Calculated properties

crystal; space group; system; theory; result; measured
Ta6NbVP8; #25; -; DFT (PBEsol); "modulus of rigidity (G) 125 GPa; E-modulus 314 GPa"; -
Er3Rh2Ge3; #63; (010) surface; RPBE; DFT-RPBE adsorption energy E_ads of N -0.38 eV; -
MgBeAl3BO8; #31; -; r2SCAN meta-GGA; "density ρ 3.58 g/cm3; formation energy ΔE_cp relative to the most competing phases 10 meV per atom; E_coh 6.35 eV per atom"; -
LaGdSiO5; P21/c; site: Gd; r2SCAN+U ΔSCF, scaled to measurement; "first 4f-to-5d absorption energy E_abs of Ce(III) 3.37 eV; emission energy E_em of the 5d → 4f transition of Ce³⁺ 3.08 eV"; -
ZnAlCrS4; #156; -; HSE06 hybrid DFT; calculated smallest direct gap 1.37 eV; -
ZrRe2; #166; -; r2SCAN meta-GGA; ΔH_f -0.40 eV per atom; -
Tb2Te2S; #166; -; the study of doping limits (r2SCAN+rVV10, against HSE06's band edges); "p-type pinning energy relative to the VBM 0.44 eV; E_CBM − E_pin for n-type doping -0.86 eV"; -
CuTi3S6; #162; -; r2SCAN meta-GGA; "density ρ 3.76 g/cm3; formation energy ΔE_cp relative to the most competing phases 34 meV per atom; E_coh 4.94 eV per atom; DOS at E_F 0.40 per eV per atom"; -
AuSb16F47; #8; (100) surface; r2SCAN+rVV10; surface energy 0.26 J m⁻²; -
carbon dioxide; #166; -; r2SCAN+rVV10; total magnetic moment per atom 0.00 Bohr magnetons per atom; -
Sr4MgZnPt6F36; #1; -; r2SCAN0; mean atomic volume 14.3 Å3/atom; -
Li2BeSiC2; #122; -; r2SCAN meta-GGA; calculated energy gap 1.45 eV; -
TiTa4C5; #87; -; r2SCAN meta-GGA; mean atomic volume 10.9 Å3/atom; -
MgAl2SiN4; #7; -; HSE06 hybrid DFT; mean atomic volume 10.5 Å3/atom; -
Zr11C10O2; P-3m1; -; r2SCAN meta-GGA; "modulus of rigidity (G) 147 GPa; E-modulus 360 GPa"; -
orthorhombic bismuth triborate; -; -; HSE06 hybrid DFT; "calculated smallest direct gap 5.47 eV; calculated E_g (with SOC) 4.35 eV; density ρ 6.36 g/cm3; formation energy ΔE_cp relative to the most competing phases 10 meV per atom"; "BiB3O6 (C2): band gap = 4.55 eV (single crystal); BiB3O6 (C2): density = 5.01 g/cm³"
TiW2O6; #136; (111) surface; r2SCAN meta-GGA; surface energy 1.61 J m⁻²; -
TaWSi4; P6422; (11-22) surface; r2SCAN meta-GGA; work function 4.43 eV; -
Li2CdTe2; #156; -; r2SCAN+rVV10; ΔH_f -0.88 eV per atom; -
Li2Mg3W5N10; Cmcm; -; r2SCAN meta-GGA; total magnetic moment per atom 0.00 Bohr magnetons per atom; -
MgZnGaS3Cl; #13; -; HSE06 hybrid DFT; mean atomic volume 22.3 Å3/atom; -
HgGa2Se2; #166; -; r2SCAN meta-GGA; conduction-band effective mass 0.15 m_0; -
SrCaHf2O6; #26; (011) surface; r2SCAN+rVV10; surface energy 1.54 J m⁻²; -
La4Cu2O; I4/mmm; -; r2SCAN meta-GGA; mean atomic volume 25.6 Å3/atom; -
Sr3Mn2TiO9; #164; -; r2SCAN meta-GGA; "largest site-resolved magnetic moment 2.40 μB; μ_0M 0.00 T; energy advantage of parallel spin alignment over the best alternative arrangement -72 meV per magnetic atom"; -
La2Mg2Zn2HfWO12; #13; -; r2SCAN meta-GGA; mean atomic volume 11.9 Å3/atom; -
thorium diboride; #191; (10-11) surface; r2SCAN meta-GGA; surface energy 1.78 J m⁻²; -
ScGa3O6; R3; -; PBE0; calculated energy gap 5.92 eV; -
Li5Ag5Sc6In4O20; #12; -; DD-RSH-CAM with spin-orbit coupling; calculated excess of the smallest direct bandgap over the fundamental bandgap at the DD-RSH-CAM level 0.02 eV; -
KHg2AlO4; #13; -; r2SCAN meta-GGA; calculated energy gap 2.42 eV; -
Y3Al; #221; element: Al; r2SCAN meta-GGA; "specific surface energy of the easiest face in its most favourable termination 0.96 J m⁻²; exposed Al fraction on the most stable surface (top view) 35 %"; -
AlIrV2O8; #35; -; r2SCAN+U; "density ρ 6.42 g/cm3; formation energy ΔE_cp relative to the most competing phases 71 meV per atom; DOS at E_F 0.02 per eV per atom"; -